Simulation summary

Hf4NiPd7Sn4 (P-43m) by PBEsol → density of states within about 0.4 eV of the Fermi level 0.422 states/eV per atom
V2PdAuS4 (P312) by PET-MAD-S 1.6 (machine-learned potential) → volume 16.4 Å³/atom
C14H12O8S4 (P-1), +1.2% uniaxial strain along [100] by r2SCAN → hole mass (harmonic mean over directions) 2.201 m_e
Mg2Cu4SiGeS6Se2 (Cm), external pressure of 20 GPa by r2SCAN → density 4.906 g/cm³, mean distance to the nearest neighbour 2.153 Å, shortest distance from Mg to its first shell of neighbours 2.305 Å, longest distance from Mg to its first shell of neighbours 2.468 Å, change in volume -18.89 %
ordered GeSe0.5Te0.5 (P2_1/m) by rev-vdW-DF2 → lowest optical phonon at the zone centre (negative if imaginary) 20.28 cm⁻¹
NpFe2Si2 (I4/mmm) by PBEsol → density 9.491 g/cm³, mean distance to the nearest neighbour 2.401 Å, lattice constant a 3.907 Å, lattice constant c 9.283 Å, mean distance from the Fe site to its 4 nearest neighbours 2.247 Å [experimental value: a = 3.87 Å (ThCr2Si2 type)]
ZrTiSe3Te (Cm) by rev-vdW-DF2 → density of states within about 0.2 eV of the Fermi level 0.259 states/eV per atom
MgHgSn2O6 (R3) by HSE06 → calculated band gap 2.68 eV
Au3Sn4 (C2/m) by PBEsol → lattice constant a 7.832 Å, lattice constant b 4.527 Å, lattice constant c 9.650 Å, density 10.75 g/cm³, mean distance to the nearest neighbour 2.796 Å, β of the conventional cell 105.8 °
KPrS2 (R-3m) by CHGNet 0.3.0 (machine-learned potential) → volume 28.8 Å³/atom [experimental value: volume = 27.77 Å³/atom (302 K, diffraction)]
Be12Ta (I4/mmm) by WC → density of states within about 0.4 eV of the Fermi level 0.192 states/eV per atom
CsCaBiBr6 (P-31c) by PET-OMAD-S (machine-learned potential) → formation energy -1.57 eV/atom
WAu5 (P-62m) by PBEsol → formation energy 0.27 eV/atom
Sr2MgPd4Sb3 (P-4m2), (100) in-plane biaxial strain of +3.6% by PBEsol (remark: doubtful) → energy relative to the unstrained cell 24.68 meV/atom
CrSn2 (P6_222) by r2SCAN → formation energy 0.29 eV/atom
TaRe2S4Se2 (P3m1) by LDA → density of states within about 0.2 eV of the Fermi level 0.738 states/eV per atom